w-BN (space group P63mc), (10-10) surface, 11.0 Å film; HSE06@PBE; E_vac − E_CBM: 2.0 eV; vs measured: BN (cubic, F-43m): electron affinity -0.3 eV
(110) α-HAlO2 surface, 4.1 Å film; DFT-PBE; E_vac − E_CBM: 2.6 eV
rutile (TiO2), (001) slab, 5.8 Å film; DFT (LDA); E_vac − E_CBM: 4.3 eV; vs measured: TiO2 (rutile, P42/mnm): electron affinity 4 eV
(100) SnSi2CGe2 surface (space group Imm2, No. 44), 3.8 Å film; DFT-PBE; E_vac − E_CBM: 4.1 eV
(10-10) CdZn2Se3 surface (space group P6_3mc, No. 186), 3.5 Å film; DFT-r2SCAN; E_vac − E_CBM: 3.4 eV
(11-20) Cd2SSe surface (space group P3m1, No. 156), 8.4 Å film; HSE06@PBE; E_vac − E_CBM: 4.1 eV
MgZn3O4 (space group P3m1), (11-20) surface, 8.1 Å film; DFT-PBE; E_vac − E_CBM: 4.2 eV
orthorhombic GeSe, 2D sheet, 3 layers; LAK; E_vac − E_CBM: 3.5 eV; vs measured: GeSe (Pnma): electron affinity 4.27 eV (ionisation energy less the band gap)
(001) rutile-type SiO2 surface, 6.7 Å film; PBE+D3(BJ); E_vac − E_CBM: 4.5 eV; vs measured: SiO2 (phase not stated): electron affinity 0.9 eV
(010) Ga3AlSb4 surface (space group Cm, No. 8), 10.8 Å film; DFT-PBEsol; E_vac − E_CBM: 4.1 eV
Bi2Se2Te, sheet; DFT-PBEsol; E_vac − E_CBM: 4.9 eV
(110) tetragonal SiS2 surface (space group I-42d, No. 122), 12.0 Å film; HSE06@PBE; E_vac − E_CBM: 3.9 eV
PtSe2, neutral Pt vacancy in a sheet, 36-atom cell; DFT-HSE06; E_vac − E_CBM: 4.6 eV
LaSO (space group Cmce), (110) surface, 5.4 Å film; revPBE; E_vac − E_CBM: 1.5 eV
(010) Sb4S3Te3 surface (space group Cm, No. 8), 8.2 Å film; DFT-HSE06; E_vac − E_CBM: 3.9 eV
(001) diamond-cubic Ge surface (space group Fd-3m, No. 227), 14.4 Å film, hydrogen-capped; DFT-PBE; E_vac − E_CBM: 4.0 eV
(11-20) CdSnTe2 surface (space group R-3m, No. 166), 8.9 Å film; DFT (LDA); E_vac − E_CBM: 4.5 eV
(100) MgZnF4 surface (space group Cmmm, No. 65), 10.1 Å film; HSE06@PBE; E_vac − E_CBM: 4.2 eV
2H-WTe2, 2D sheet, 2 layers; DFT-r2SCAN; E_vac − E_CBM: 3.6 eV
(11-20) GeSi2C2Sn surface (space group P3m1, No. 156), 3.5 Å film; DFT-PBE; E_vac − E_CBM: 4.0 eV
(010) Si2GeN4 surface (space group P2_1/m, No. 11), 5.9 Å film; DFT-PBEsol; E_vac − E_CBM: 4.6 eV
(110) γ-CuI surface (space group F-43m, No. 216), 18.9 Å film; DFT-PBEsol; E_vac − E_CBM: 3.3 eV; vs measured: CuI (F-43m): electron affinity 3 eV
MgSiP2 (space group Pna21), (010) surface, 12.1 Å film; DFT-r2SCAN; E_vac − E_CBM: 3.9 eV
(11-20) InGaS3 surface (space group R3c, No. 161), 12.7 Å film; HSE06@PBE; E_vac − E_CBM: 4.9 eV
SnBiSbTe4 (space group R3m, No. 160), 2D sheet, 1 layer; rev-vdW-DF2 (remark: doubtful); E_vac − E_CBM: 4.5 eV
InBP2, film with its surfaces parallel to the (11-20) planes, about 7 Å thick (on the ordered crystal's own axes), with Sb for the outermost P; DFT-HSE06; E_vac − E_CBM: 4.0 eV
(010) InGaAlAs3 surface (space group Imm2, No. 44), 4.1 Å film; DFT-r2SCAN; E_vac − E_CBM: 3.7 eV
Ti2N2ClBr (space group Pmm2, No. 25), 2D sheet, 2 layers; DFT (LDA) (remark: doubtful); E_vac − E_CBM: 5.7 eV
(0001) alpha-quartz GeO2 surface, 11.3 Å film; DFT-PBE; E_vac − E_CBM: 5.0 eV
WMoSe4, 2D sheet; DFT-HSE06; E_vac − E_CBM: 3.5 eV
ZrO2, film with its surfaces parallel to the (100) planes, about 10 Å thick, with S for the outermost O; revPBE; E_vac − E_CBM: 5.0 eV
(11-20) Hg2Zn2S3Se surface (space group P3m1, No. 156), 6.1 Å film; DFT-PBE; E_vac − E_CBM: 4.3 eV